## FrTe (Pbam), Sb_Te, substitution level 1/16
sX-LDA results
computed largest gap near E_F: 0.437 eV
computed E_gap (HOMO-LUMO): 0.437 eV
M_tot per cell: 1 Bohr magnetons
largest local magnetic moment (spin contribution): 0.503 Bohr magnetons

## AgCs2As (Cmcm)
HSE06 hybrid DFT results
remark: doubtful: the result may have an error that comes from the set-up or the analysis
polycrystalline Young's modulus (Hill): 15.95 GPa

## Ag2CdGeTe2S2 (C2)
HSE06 hybrid DFT results
computed E_g: 1.31 eV

## ZrY2CaO6 (R3), Ba_Y (site 2 of 2), substitution level 1/8
r2SCAN meta-GGA results
M_tot per cell: 1 Bohr magnetons
largest local magnetic moment (spin contribution): 0.135 Bohr magnetons

## CuSrSF (P4/nmm), As_S, substitution level 1/8
r2SCAN meta-GGA results
computed largest gap near E_F: 1.831 eV
computed E_gap (HOMO-LUMO): 0.000 eV
measured: undoped CuSrSF (P4/nmm): band gap = 3.1 eV

## V4PS8 (F-43m), In_V, substitution level 1/8
PET-OMat-S (machine-learned potential) results
substitution energy E_sub: 1.48 eV

## (0001) Bi2Ti6N surface (P-3m1), t_film = 14.4 Å
HISS results
WF: 4.00 eV

## NbTi3Zr2N6 (Pm), Va_Ti⁰ (site 3 of 3), 24-site supercell
GGA-PBEsol results
N(E) within ~0.4 eV of E_F: 0.350 states/eV per atom

## Ni3CuAl2 (P4/mmm), (110) surface, 8.2 Å film
vdW-DF-cx results
N(E) within ~0.2 eV of E_F: 0.510 states/eV per atom

## Cu2Ag2Ru3 (P-1)
GGA-PBEsol results
N(E) within ~0.4 eV of E_F: 0.899 states/eV per atom

## Ti3Nb2C4 (C2/m), B substituting for C (next to 1 Nb and 5 Ti), 1 in 12
r²SCAN+rVV10 results
substitution energy E_sub: 1.11 eV

## (010) AgYSrSTe2 surface (Cmcm), t_film = 21.4 Å
r2SCAN meta-GGA results
surface energy γ: 0.56 J m-2